Computed values

Within HSE06, LiTlF4 [P3] is found to have a theoretical band gap of 4.24 eV. YTaSiO6 [P-1, triclinic] was studied in PBE, where its theoretical band gap equals 3.39 eV. LiIn3W5O20 [Pc, monoclinic] was studied in r2SCAN, where its theoretical band gap equals 3.42 eV. 2H-silver iron oxide was studied in r2SCAN+U, where its theoretical band gap equals 1.58 eV. In the lab, AgFeO2 (3-layer polytype, R-3m) shows an optical gap of 1.82 eV (powder, diffuse reflectance). Within HSE06, AcHCl2 [P63/mmc, hexagonal] is found to have a theoretical band gap of 5.57 eV. ZrReTc [Imma, orthorhombic] was studied in r2SCAN, where its theoretical band gap equals 0.00 eV. Within r2SCAN+rVV10, FeZrI [P-3m1, trigonal] is found to have a theoretical band gap of 0.00 eV. BaZrSe3 (barium zirconium selenide) [Cmcm, orthorhombic] was studied in r2SCAN+rVV10, where its theoretical band gap equals 0.54 eV.